Computed values

BiPrSe3 (#63), in the PrLuSe3 lattice | PBEsol | highest spin magnetic moment among all atomic sites: 1.939 μB
pyrochlore indium germanate, +1.2% uniaxial deformation along [110] | PBEsol | volume per atom: 10.6 Å³/atom [measured: unstrained In2Ge2O7 (C2/m): volume = 12.73 Å³/atom (300 K, diffraction)]
Pd4GeSi (P4/mmm) | WC | electronic density of states near the Fermi level (within about 0.2 eV): 0.333 states/eV per atom
RhBaSbO6 (#163) | PBEsol+DMFT | calculated E_g: 0.00 eV
CoOsV6 (#200) | SevenNet-l3i5 (machine-learned potential) | G_H: 64.11 GPa | isotropic Young's modulus in the Voigt–Reuss–Hill (VRH) scheme: 177.0 GPa | C11: 322.9 GPa | C12: 208.8 GPa | C44: 69.27 GPa | Poisson's ratio from the Hill-averaged bulk and shear moduli: 0.381
Ru3TiBa4O12 (#166), under 7.5 GPa | r²SCAN+SOC | highest spin magnetic moment among all atomic sites: 1.096 μB | max. abs. orbital moment on a single atom: 0.040 μB
Ti7AlN2 (Fm-3m) | r²SCAN | B_0: 172 GPa
Ag3Ir4 (#139) | PBEsol | lattice constant a: 2.738 Å | unit-cell parameter c: 28.35 Å | density: 17.07 g/cc | mean nearest-neighbor separation: 2.663 Å
SnPbMgS3 (#156) | BEEF-vdW (remark: without LO-TO splitting) | top zone-centre optical mode: 274 cm-1
MgSc2SiN4 (I-42m), on the lattice of MgGa2SiN4 | mBJ | reciprocal of the direction-averaged inverse hole effective mass: 2.977 mₑ
Mn2Zn2N (P4/mmm) | LDA | enthalpy of formation: 0.23 eV per atom
Fe2PuSi2 (#139) | r²SCAN (remark: not the ground state; doubtful: it relaxed to a cell whose proportions differ from the given one's by over 8%) | volume per atom: 15.8 Å³/atom
HfMn2TeO8 (#65) | PBEsol | G_H: 93.03 GPa | isotropic Young's modulus in the Voigt–Reuss–Hill (VRH) scheme: 242.6 GPa | highest spin magnetic moment among all atomic sites: 2.850 μB | Poisson's ratio from the Hill-averaged bulk and shear moduli: 0.304 | longitudinal wave speed c_L in a polycrystal: 6.967 km s⁻¹ | polycrystalline shear wave velocity: 3.697 km s⁻¹
LaTeO (#64), +1% (001) biaxial strain | SevenNet-l3i5 (machine-learned potential) | energy difference ΔE with respect to the unstrained lattice: 1.650 meV per atom | mean in-plane stress σ_∥ (positive = tensile): 1.110 GPa
Sc2LuLa3O9 (#156), -2% (0001) biaxial strain | HSE06+BSE | index of refraction at 589 nm (excitons included): 2.185
ZnCd3MgS3Se2 (#1), ordered P1 structure with 47% unlike-atom pairs | r²SCAN (remark: doubtful) | reciprocal of the direction-averaged inverse hole effective mass: 0.442 mₑ
InFeRuTa (#216) | PBEsol | lowest optical phonon frequency at Γ (imaginary shown as negative): 151.2 cm-1
Mo3Co2NiSi3 (P3m1) | HISS | electronic density of states near the Fermi level (within about 0.2 eV): 0.439 states/eV per atom
InFe5 (#164) | PET-OMat-S (machine-learned potential) (remark: without LO-TO splitting) | top zone-centre optical mode: 280 cm-1
AsS (C2/c), at 1.5 GPa | HSE06+D3 | lattice constant a: 9.857 Å | lattice parameter b: 8.744 Å | unit-cell parameter c: 8.996 Å | density: 3.769 g/cc | mean nearest-neighbor separation: 2.221 Å | shortest bond length from S to its first coordination sphere: 2.217 Å [measured: AsS (beta (high-temperature polymorph), monoclinic C2/c): a = 9.962, b = 9.313, c = 8.871 Å (single crystal, single-crystal X-ray diffraction, on the paper's own axes); AsS (α, P21/c) at ambient pressure: density = 3.5 g/cm³ (298 K)]
OsSb6O12 (#148), in the OsBi6O12 lattice | optPBE-vdW | electronic density of states near the Fermi level (within about 0.4 eV): 0.337 states/eV per atom
AlCd2 (#71) | sX-LDA | electronic density of states near the Fermi level (within about 0.2 eV): 0.303 states/eV per atom | Fermi velocity averaged over the Fermi surface: 13.45 10⁵ m/s
Nb2WRe5 (Imm2) | SCAN+rVV10 (remark: doubtful: it includes the strain energy of another functional's geometry) | enthalpy of formation: -0.05 eV per atom
BiScBa2O6 (#225) | TPSS | enthalpy of formation: -2.50 eV per atom